Calculated properties

[r2SCAN+rVV10] FePSe (space group #14), (001)-oriented surface, 10.6 Å thick film: calculated lowest direct band-gap energy E_dir = 0.232 eV
[HSE06] CuF6Fr2 (space group #225), O-for-F substitution (O_F), substituted fraction x = 1/24: cell spin magnetic moment = 7 μ_B, max. atomic spin moment m_s = 1.502 μ_B
[HSE06] IrSn (space group P-3m1), Y substituting for Ir, 1 in 18: D(E) averaged from about 0.4 eV below to about 0.4 eV above E_F = 0.324 states/eV per atom
[LDA] CrPS3Te (space group #12), 2D sheet, 2L: max. atomic spin moment m_s = 2.611 μ_B
[PBEsol+D3(BJ)] Ge3Se4 (space group #12), (010)-oriented surface, 9.3 Å thick film (remark: doubtful: it includes the strain energy of another functional's geometry): surface energy per unit area = 0.7 J m-2
[PET-OMat-S (machine-learned potential)] Al2As6B2GaIn (space group #6): polycrystalline longitudinal sound velocity = 5.282 km s⁻¹, isotropic aggregate V_S = 3.072 km s⁻¹, elastic Debye temperature θ_D = 368.2 K
[HSE06] CSn3Zr5 (space group #193), In-for-Sn substitution (In_Sn), substituted fraction x = 1/12: D(E) averaged from about 0.4 eV below to about 0.4 eV above E_F = 0.456 states/eV per atom
[PBEsol] Mo4Ta2W3 (space group #164), (11-20)-oriented surface, 4.5 Å thick film: vacuum work function = 4.5 eV
[HSE06] Ga2MoTi3 (space group #123), (110)-oriented surface, 9.0 Å thick film: D(E) averaged from about 0.2 eV below to about 0.2 eV above E_F = 0.593 states/eV per atom
[PBEsol] Ga3In2NiY3 (space group #157), Cd-for-Ga substitution (Cd_Ga), substituted fraction x = 1/9: D(E) averaged from about 0.4 eV below to about 0.4 eV above E_F = 0.401 states/eV per atom
[r2SCAN] AlIn2Te4 (space group #121), Bi-for-In substitution (Bi_In), substituted fraction x = 1/8 (remark: doubtful: it relaxed to a cell whose proportions differ from the given one's by over 8%): D(E) averaged from about 0.4 eV below to about 0.4 eV above E_F = 0.288 states/eV per atom
[r2SCAN] Pb2S3SeSn2 (space group #99), (110)-oriented surface, 8.8 Å thick film: surface energy per unit area = 0.2 J m-2
[PBEsol] Ag6Au7 (space group #166): D(E) averaged from about 0.4 eV below to about 0.4 eV above E_F = 0.260 states/eV per atom
[SCAN+rVV10] AgAl3Pt4Y2 (space group #115), Zn-for-Al substitution (Zn_Al) (8-fold site), 16.7% Zn-doped: D(E) averaged from about 0.4 eV below to about 0.4 eV above E_F = 0.406 states/eV per atom
[PET-OMat-S (machine-learned potential)] Ba2GaSnP (space group P-1), neutral Ga vacancy, 30-atom cell, from the pure elements: formation energy E_f = 1.1 eV
[r2SCAN] LaIr2Al3 (space group Cmcm), neutral Al-on-La antisite, 24-atom cell: average outward movement of the atoms coordinating the defect site = -0.066 Å, largest displacement of a host atom = 0.583 Å
[PBEsol] Ta3Nb5C4 (space group P3m1), Hf substituting for Ta (site 1 of 3), 1 in 12: energy of substitution = 0.0 eV
[PBEsol] anti-ThCr2Si2-type BiGd2O2, (100)-oriented surface, 7.7 Å thick film (remark: doubtful): D(E) averaged from about 0.2 eV below to about 0.2 eV above E_F = 0.224 states/eV per atom, spin polarisation in the vicinity of the Fermi level = -17.40 %
[HSE06] PtRu6Ta5 (space group #71), (001)-oriented surface, 12.7 Å thick film (remark: doubtful: it includes the strain energy of another functional's geometry): surface energy per unit area = 3.0 J m-2
[HISS+SOC] AuCl4K5 (space group #12): calculated band gap = 3.9 eV
[r2SCAN] IrRh (space group #59), (110)-oriented surface, 11.0 Å thick film: average nearest-neighbour interatomic distance = 2.657 Å, z_max − z_min of the slab's atomic positions = 8.779 Å, shortest interatomic distance = 2.634 Å
[r2SCAN] SrBi2O6 (space group P-31m), Nb substituting for Bi, 16.7% Nb: lattice parameter a = 5.553 Å, lattice constant c = 5.346 Å, average nearest-neighbor distance at the 6-coordinate dopant site = 2.007 Å, ΔV/V (per-atom volumes) = -1.553 %
[r2SCAN] Fe5GaTi4 (space group #123), (101)-oriented surface, 5.7 Å thick film (remark: doubtful): surface energy per unit area = 2.3 J m-2
[r2SCAN] Al9BaFe2 (space group #191), neutral Al vacancy (V_Al) (2-fold site), 24-atom host supercell, chemical potentials taken from the elemental phases (remark: doubtful: it includes the strain energy of another functional's geometry): formation energy E_f = 2.1 eV
[HSE06] GdLuO3 (space group #62), (001)-oriented surface, 5.6 Å thick film: ionization potential = 6.3 eV
[PBEsol] CNb (space group #187): mean atomic volume = 11 A^3/atom; vs observed: CNb (Fm-3m): volume = 11.16 Å³/atom (diffraction)
[r2SCAN+SOC] Ca2Ge3Pt (space group #191), La-for-Ca substitution (La_Ca) (next to 8 Ge and 4 Pt), substituted fraction x = 1/8: D(E) averaged from about 0.4 eV below to about 0.4 eV above E_F = 0.271 states/eV per atom
[PET-OMat-S (machine-learned potential)] SSc2Si (space group #166): E_f = -1.3 eV per atom
[HLE17] Al2MgSe4 (space group #166): reciprocal of the direction-averaged inverse hole effective mass = 1.040 m0
[r2SCAN] Nb5W3 (space group #123): D(E) averaged from about 0.4 eV below to about 0.4 eV above E_F = 0.895 states/eV per atom
[SOGGA] Cr2N5Zr3 (space group #12), neutral Zr vacancy (V_Zr) (site 1 of 2), calculated in a cell of 30 atoms: D(E) averaged from about 0.4 eV below to about 0.4 eV above E_F = 0.267 states/eV per atom, spin polarisation in the vicinity of the Fermi level = -20.91 %, cell spin magnetic moment = 13.3 μ_B, max. atomic spin moment m_s = 2.437 μ_B
[PBEsol] La5Rh2Au (space group Fmmm), neutral Au-on-Rh antisite (site 1 of 2), 32-atom cell: D(E) averaged from about 0.4 eV below to about 0.4 eV above E_F = 1.103 states/eV per atom